Relaxed structures from a DFT study of I on Se's site in GeSe (Pnma)

They can include metastable forms and reference structures, such as a clean host or a free molecule. Learned potentials proposed many of the starting structures, and made any amorphous part.

A periodic cell (Ge24ISe23, charge -1), relaxed in DD-RSH-CAM:
48
Lattice="0 -3.7969 -9.0978 0 -11.3908 0 -10.9665 0 -4.5489" pbc="T T T"
Ge -9.793 -6.652 -13.097
Ge -6.727 -5.453 -11.583
Se -9.196 -4.818 -11.477
Se -9.206 -12.286 -11.392
Se -9.183 -8.445 -11.427
Ge -6.732 -7.967 -10.881
Ge -6.764 -12.001 -10.699
Ge -1.301 -12.38 -9.614
Ge -1.218 -4.679 -9.561
Ge -1.246 -8.67 -9.526
I -7.172 -2.842 -9.141
Se -3.781 -12.402 -9.021
Se -3.744 -8.592 -9.02
Se -3.689 -4.844 -9.037
Se -7.164 -10.341 -8.897
Se -7.1 -6.582 -8.775
Ge -9.655 -10.39 -8.568
Ge -9.57 -6.625 -8.534
Ge -10.141 -2.827 -8.22
Ge -4.139 -10.505 -7.355
Ge -4.084 -2.948 -7.355
Ge -4.106 -6.72 -7.343
Se -9.482 -12.21 -6.795
Se -9.444 -8.526 -6.829
Se -9.398 -4.771 -6.752
Se -1.646 -10.455 -6.708
Se -1.61 -6.71 -6.684
Se -1.602 -2.881 -6.737
Ge -6.952 -12.116 -6.588
Ge -6.916 -8.424 -6.455
Ge -6.855 -4.708 -6.316
Ge -1.3 -12.34 -5.065
Ge -1.277 -4.792 -5.059
Ge -1.318 -8.586 -4.953
Se -7.345 -2.673 -4.81
Se -7.081 -10.408 -4.667
Se -7.099 -6.592 -4.636
Se -3.765 -12.434 -4.485
Se -3.808 -8.6 -4.482
Se -3.75 -4.803 -4.501
Ge -9.485 -10.454 -3.994
Ge -9.536 -6.597 -3.957
Ge -4.329 -10.563 -2.824
Ge -4.207 -6.708 -2.81
Ge -3.971 -2.935 -2.818
Se -1.771 -10.475 -2.171
Se -1.7 -6.684 -2.17
Se -1.494 -2.895 -2.116
